DFT results

* La2S2Se (space group P-3m1): HSE06 theoretical Eg^dir 3.16 eV
* Al3La5Pt2 (space group Cmcm): r2SCAN volume per atom 27.2 Å^3/atom
* NiAs-type BaO (space group P63/mmc): r2SCAN, at 300 K with vibrations mean atomic volume at T = 300 K (r²SCAN, lattice vibrations included) 20.88 Å^3/atom
* SrCaZn (space group Pnma), (102) surface: r2SCAN specific surface energy 0.51 J/m^2
* GaLiSe2 (space group Pna21): r2SCAN+rVV10 enthalpy of formation -1.04 eV/atom
* RbTbTe2(0001) surface (space group R-3m): r2SCAN specific surface energy 0.40 J/m^2
* ordered Mg0.8Cd0.2Se (space group P3m1): r2SCAN+rVV10 lattice thermal conductivity along the a axis at 300 K from the Boltzmann transport equation with r2SCAN 10.02 W/m-K, phonon thermal conductivity along b at 300 K from r²SCAN Boltzmann transport calculations 10.02 W/m-K, phonon thermal conductivity along the c axis at 300 K from r2SCAN Boltzmann transport calculations 3.66 W/m-K, phonon mean-free-path at a normalised accumulated thermal conductivity of 0.5 at 300 K (Peierls–Boltzmann equation, r²SCAN) 47.6 nm, isotope-pure κph at T = 300 K, averaged over directions (BTE, r2SCAN) 8.41 W/m-K, four-phonon scattering fraction for heat-carrying modes at 300 K from the Boltzmann transport equation with r2SCAN 17.3 %
* AlF5K2 (space group P4/mmm): r2SCAN volume per atom 16.0 Å^3/atom [expt.: volume 16.45 Å³/atom (diffraction)]
* Fe5Pd4 (space group I4/mmm): r2SCAN magnetization M 1.85 μB/atom
* C2HgN2 (space group I-42d): r2SCAN+rVV10 volume per atom 19.6 Å^3/atom [expt.: volume 20.90 Å³/atom (diffraction)]
* BeO2Zn (space group Pna21): r2SCAN calculated density 4.91 g/cm³, energy relative to competing phases 27 meV atom⁻¹, cohesion energy 5.02 eV/atom
* SrLaNiRuO6 (space group Pc), (010) surface: r2SCAN IP 5.19 eV